* NbSbF₁₀ in P1̄, no. 2, hole transport: r²SCAN + SOC (remark: The holes are so heavy that they may hop rather than move in bands, which the calculation assumes) highest power factor over relaxation time (300 K) 2.4 ×10¹⁰ W/(m K² s), highest power factor over relaxation time (600 K) 2.5 ×10¹⁰ W/(m K² s), highest power factor over relaxation time (900 K) 2.6 ×10¹⁰ W/(m K² s)
* Ag₂Sc₂ZrS₆ in P3̄1m, no. 162, conduction electrons: r²SCAN + SOC (remark: The undoped crystal's own electrons and holes change the coefficient by 10 μV/K or more up to 10¹⁸ per cm³ at 900 K, and the second set's often at heavier doping and lower temperature too. Those values hang on the gap, and on giving electrons and holes the same relaxation time. r2SCAN usually makes a gap too narrow. HSE06 gives these bands a gap of 1.69 eV) Seebeck coefficient at 600 K (doping 1e+18 per cm³) -650 μV/K, Seebeck coefficient at 600 K (doping 1e+19 per cm³) -452 μV/K, Seebeck coefficient at 600 K (doping 1e+20 per cm³) -260 μV/K, Seebeck coefficient at 600 K (doping 1e+21 per cm³) -100 μV/K
* Ba3CaSb2O9 in C2/c: DFT (r2SCAN) strongest infrared line 317 cm-1, strongest infrared line's intensity 1235 km/mol, total infrared intensity 9518 km/mol, highest polar longitudinal frequency 759 cm-1
* Zr2N2S in P-3m1: DFT (r2SCAN) static permittivity 24.0
* Sr₂SiO₃Cl₂ in I4/m, no. 87: DFT (r2SCAN) highest polar longitudinal frequency 1063 cm-1
* α-Zr(SO₄)₂: DFT (r2SCAN) mean phonon frequency (Zr) 219 cm-1, mean phonon frequency (S) 702 cm-1, mean phonon frequency (O) 519 cm-1
* Fe₃(BO₃)F₃ in P6₃/m, no. 176, at 600 kelvin: r²SCAN+U lattice thermal conductivity within one 100 nm grain (a) 1.8 W/(m K), lattice thermal conductivity within one 100 nm grain (b) 1.8 W/(m K), lattice thermal conductivity within one 100 nm grain (c) 3.0 W/(m K)
* spinel ZnFe2O4 in Fd-3m: r²SCAN+U (remark: without LO-TO splitting) top optical phonon 663 cm-1; vs experiment: highest zone-centre phonon = 647 cm⁻¹ (spinel, 300 K, Raman spectroscopy)
* chalcopyrite CuAlS2 in I-42d, S 2p core level, reference: 2H-TaS2, in space group 194: DFT (r2SCAN) binding energy from the valence band top 162.28 eV, binding energy shift 1.47 eV, initial state part of the shift 0.56 eV, screening part of the shift 0.91 eV
* orthorhombic Ga₂Se₃: r²SCAN+rVV10 highest mode slope 4.1 cm-1/GPa, highest mode Gruneisen parameter 0.53, least Gruneisen parameter of modes from 50 cm-1 0.1, bulk modulus 37 GPa; vs experiment: Ga2Se3 (Cc): bulk modulus = 51 GPa (powder, high-pressure X-ray diffraction)
* Ba₂ZnSb₂ in Ibam, no. 72: r²SCAN+rVV10 and r²SCAN electron Frohlich coupling 1.08, electron polaron binding 19 meV, electron polaron mass 0.81 m_e, hole Frohlich coupling 0.923, hole polaron binding 16 meV, hole polaron mass 0.54 m_e
* C₄H₁₄F₅InN₂ in Ibam, no. 72, hole transport: r²SCAN + SOC (remark: The holes are so heavy that they may hop rather than move in bands, which the calculation assumes) highest power factor over relaxation time (300 K) 10 ×10¹⁰ W/(m K² s), highest power factor over relaxation time (600 K) 12 ×10¹⁰ W/(m K² s), highest power factor over relaxation time (900 K) 11 ×10¹⁰ W/(m K² s)
* Co2NbSn in Fm-3m: DFT (r2SCAN) strongest Raman line 205 cm-1
* FeVO₄-II, at 300 kelvin: r²SCAN+U lattice thermal conductivity within one 100 nm grain (a) 8.0 W/(m K), lattice thermal conductivity within one 100 nm grain (b) 5.8 W/(m K), lattice thermal conductivity within one 100 nm grain (c) 6.7 W/(m K)
* Al₄CON₂ in I4̄2m, no. 121: DFT (r2SCAN) strongest Raman line 478 cm-1, strongest Raman line percent of area 57, strongest Raman line efficiency 180 ×10⁻⁹ per cm per sr, total Raman efficiency 320 ×10⁻⁹ per cm per sr, mean electronic permittivity 4.62
* KZnB₃O₆ in P1̄, no. 2, conduction electrons: r²SCAN + SOC Seebeck coefficient at 300 K (doping 1e+18 per cm³) -426 μV/K, Seebeck coefficient at 300 K (doping 1e+19 per cm³) -233 μV/K, Seebeck coefficient at 300 K (doping 1e+20 per cm³) -80 μV/K